Compound, Space group, Theory, "Finite-temperature volume V at 300 K (MLIP, vibrations included) [Å3/atom]", experimental value
half-Heusler MgLiP, -, "a learned potential, at 300 K with vibrations, on a structure that the potential relaxed and DFT didn't", 17.97, -
monoclinic HfSi₂O₆, "C2/c, No. 15", "a learned potential, at 300 K with vibrations, on a structure that the potential relaxed and DFT didn't", 12.58, -
orthorhombic Ga₂InLa₂, "Cmmm, No. 65", "a learned potential, at 300 K with vibrations, on a structure that the potential relaxed and DFT didn't", 26.27, -
rock-salt LaSb, "Fm3̄m, No. 225", "a learned potential, at 300 K with vibrations, on a structure that the potential relaxed and DFT didn't", 34.33, volume = 33.93 Å³/atom (diffraction)
cubic SnTi₃, "Pm3̄m, No. 221", "a learned potential, at 300 K with vibrations, on a structure that the potential relaxed and DFT didn't", 18.08, -
cubic AsTe, "Fm3̄m, No. 225", "a learned potential, at 300 K with vibrations, on a structure that the potential relaxed and DFT didn't", 25.49, -
ZnB4O7, Cmcm, "a learned potential, at 300 K with vibrations, on a structure that the potential relaxed and DFT didn't", 7.55, -
MgZnTi2O6, R3, "a learned potential, at 300 K with vibrations, on a structure that the potential relaxed and DFT didn't", 10.31, -